Simulation summary

At the HSE06 level, the Pb_Si defect in orthorhombic BeSiN2 (space group Pna21) (1 in 16) shows a calculated largest gap near E_F of 5.319 eV and a calculated energy of the lowest unoccupied state relative to the highest occupied state of 5.319 eV.

At the PBEsol level, the V_Mg⁰ defect (7-fold site) in CaMg2AsSb (space group P3m1) (45-atom cell) shows a calculated largest gap near E_F of 1.041 eV and a calculated energy of the lowest unoccupied state relative to the highest occupied state of 0.000 eV.

At the DSH level, In substituting for Ga (site 1 of 4) in Ga4Al4NP7 (space group P1) (1 in 8) shows a calculated largest gap near E_F of 1.087 eV and a calculated energy of the lowest unoccupied state relative to the highest occupied state of 1.087 eV.

According to HISS, the Sb_P defect (site 1 of 4) in In3GaP2As2 (space group R3m) (1 in 12) has a calculated largest gap near E_F of 1.007 eV and a calculated energy of the lowest unoccupied state relative to the highest occupied state of 1.007 eV.

At the HSE06 level, RbNbAsO5Cl (space group P4/nmm) shows a calculated largest gap near E_F of 4.918 eV and a calculated energy of the lowest unoccupied state relative to the highest occupied state of 4.918 eV.

At the LDA level, Ga4P2AsSb (space group P2221) shows a calculated largest gap near E_F of 0.349 eV and a calculated energy of the lowest unoccupied state relative to the highest occupied state of 0.349 eV.

According to GW (G0W0@r2SCAN), the C_Zn defect in ZnTe (space group P6422) (1 in 12) has a calculated largest gap near E_F of 1.082 eV and a calculated energy of the lowest unoccupied state relative to the highest occupied state of 1.082 eV. When undoped ZnTe (F-43m) is measured, the band gap is 2.39 eV (2 K).

At the DD-RSH-CAM level, the Ca_Lu defect in LuF3 (space group Pm-3m) (1 in 8) (remark: doubtful: the run may have ended in a false, metastable or unconverged electronic or spin state) shows a calculated largest gap near E_F of 10.65 eV, a calculated energy of the lowest unoccupied state relative to the highest occupied state of 0.000 eV, a total magnetic moment per cell of 1 Bohr magnetons and a maximum local spin moment of 0.263 Bohr magnetons.

According to DD-r2SCANH, the Nb_Cu defect in hexagonal delafossite ScCuO2 (1 in 8) has a calculated largest gap near E_F of 0.609 eV, a calculated energy of the lowest unoccupied state relative to the highest occupied state of 0.609 eV and a total magnetic moment per cell of 2 Bohr magnetons. Experiment gives undoped ScCuO2 (phase not stated) an optical gap of 3.3 eV.

At the mBEEF level, Ag3BrI2 (space group Cm) shows a calculated largest gap near E_F of 1.911 eV and a calculated energy of the lowest unoccupied state relative to the highest occupied state of 1.911 eV.

At the LDA level, Cl substituting for F (site 3 of 4) in TlInTiF6 (space group Cm) (1 in 24) shows a calculated largest gap near E_F of 2.613 eV and a calculated energy of the lowest unoccupied state relative to the highest occupied state of 2.613 eV.

According to PBEsol, the S_O defect (next to 1 Ti and 3 Zn) in tetragonal Zn2TiO4 (1 in 16) has a calculated largest gap near E_F of 1.666 eV and a calculated energy of the lowest unoccupied state relative to the highest occupied state of 1.666 eV. When undoped Zn2TiO4 (cubic inverse spinel, Fd-3m) is measured, the optical gap is 3.44 eV (direct Tauc plot, phase assigned within multiphase powder, diffuse reflectance Tauc plot).

At the r2SCAN level, the F_O defect in rutile-type ZrO2 (12.5% F) shows a calculated largest gap near E_F of 3.504 eV and a calculated energy of the lowest unoccupied state relative to the highest occupied state of 0.081 eV. As measured, ZrO2 (phase not stated) has a band gap of 5.8 eV (gate oxide).

At the HSE06 level, Sr4As2Te (space group Fd-3m) shows a calculated largest gap near E_F of 1.867 eV and a calculated energy of the lowest unoccupied state relative to the highest occupied state of 1.867 eV.

At the TASK level, BaO3 (space group Aea2) shows a calculated largest gap near E_F of 3.882 eV and a calculated energy of the lowest unoccupied state relative to the highest occupied state of 3.882 eV.

At the HSE06 level, InGa2P2Sb (space group Imm2) shows a calculated largest gap near E_F of 0.804 eV and a calculated energy of the lowest unoccupied state relative to the highest occupied state of 0.804 eV.

According to r2SCAN+D3(BJ)-ATM, Ge has a calculated largest gap near E_F of 0.462 eV and a calculated energy of the lowest unoccupied state relative to the highest occupied state of 0.462 eV.

According to HSE06, W substituting for In in CuInTe2 (space group I-42d) (1 in 8) has a calculated largest gap near E_F of 0.566 eV, a calculated energy of the lowest unoccupied state relative to the highest occupied state of 0.566 eV, a total magnetic moment per cell of 1 Bohr magnetons and a maximum local spin moment of 0.753 Bohr magnetons. When undoped CuInTe2 (I-42d) is measured, the band gap is 0.96 eV.

At the HSE06 level, SrAgVO4 (space group P21/m) shows a calculated largest gap near E_F of 4.013 eV and a calculated energy of the lowest unoccupied state relative to the highest occupied state of 4.013 eV.

At the OFR2 level, the Se_S defect in InSbS (space group C2/m) (1 in 12) shows a calculated largest gap near E_F of 1.010 eV and a calculated energy of the lowest unoccupied state relative to the highest occupied state of 1.010 eV.

At the r2SCAN+D3(BJ)-ATM level, the H_i⁰ defect in InGa2As2Sb (space group Cm) (36-atom cell) shows a calculated largest gap near E_F of 0.507 eV and a calculated energy of the lowest unoccupied state relative to the highest occupied state of 0.000 eV.

According to LDA, the Sb_Se defect (site 1 of 3) in ordered WS0.5Se1.5 (space group Pmm2) (1 in 12) has a calculated largest gap near E_F of 0.815 eV and a calculated energy of the lowest unoccupied state relative to the highest occupied state of 0.000 eV.

At the HSE06+D3(BJ) level, ordered In0.75Ga0.25Se (space group Pmm2) shows a calculated largest gap near E_F of 1.323 eV and a calculated energy of the lowest unoccupied state relative to the highest occupied state of 1.323 eV.

At the optB86b-vdW level, the Cd_i⁰ defect in Cd7ZnS5Se3 (space group P3m1) (48-atom cell) shows a calculated largest gap near E_F of 0.324 eV and a calculated energy of the lowest unoccupied state relative to the highest occupied state of 0.000 eV.

At the r2SCAN0 level, the Te_S defect (site 4 of 4) in wurtzite-kesterite Ag2ZnSiS4 (1 in 16) shows a calculated largest gap near E_F of 3.638 eV and a calculated energy of the lowest unoccupied state relative to the highest occupied state of 3.638 eV. In the lab, undoped Ag2ZnSiS4 (Pc) shows an optical gap of 3.28 eV (at an unstated temperature, by diffuse reflectance spectroscopy).

At the HSE06 level, Se substituting for Sb in Sr3BSbO3 (space group P63/mmc) (1 in 6) shows a calculated largest gap near E_F of 2.512 eV, a total magnetic moment per cell of 1 Bohr magnetons and a maximum local spin moment of 0.022 Bohr magnetons.

According to M06, Al2Se5 (space group C2/m) has a calculated largest gap near E_F of 2.915 eV and a calculated energy of the lowest unoccupied state relative to the highest occupied state of 2.915 eV.

According to r2SCAN+D3(BJ), the Tl_Cd defect (next to 4 Se) in Mg2Cd2Se3Te (space group Cm) (1 in 8) has a calculated largest gap near E_F of 0.957 eV and a calculated energy of the lowest unoccupied state relative to the highest occupied state of 0.074 eV.

According to HSE06, ordered Sn0.25Si0.25Ge0.5 (space group P-4m2) has a calculated largest gap near E_F of 0.446 eV and a calculated energy of the lowest unoccupied state relative to the highest occupied state of 0.446 eV.

According to rev-vdW-DF2, Te substituting for P in B2NP (space group Pmc21) (1 in 16) has a calculated largest gap near E_F of 0.902 eV and a calculated energy of the lowest unoccupied state relative to the highest occupied state of 0.000 eV.

According to HSE06, Mg6La3Zn3AsP8 (space group P-62m) (middle pair) has a calculated largest gap near E_F of 1.140 eV, a calculated energy of the lowest unoccupied state relative to the highest occupied state of 1.140 eV and an energy of the pair relative to the two isolated defects of -0.001 eV.

At the PBEsol level, the V_Ca⁰ defect in pyrochlore Ca2Sb2O7 (44-atom cell) (remark: doubtful) shows a calculated largest gap near E_F of 0.628 eV. In the lab, undoped Ca2Sb2O7 (weberite, Imma) shows a band gap of 3.9 eV.